Compound, Space group, Case, Functional, Result, experiment
YZnSn2 intermetallic, P4/nmm, (001) in-plane biaxial strain of +1%, DFT-r2SCAN, lowest optical phonon at the zone centre (negative if imaginary) 48.26 cm⁻¹, -
rhombohedral Al4C3, R-3m, -2% biaxial strain in the (10-10) plane, PET-MAD-S 1.6 (machine-learned potential), volume 11.2 Å³/atom, unstrained Al4C3 (R-3m): volume = 11.42 Å³/atom (diffraction)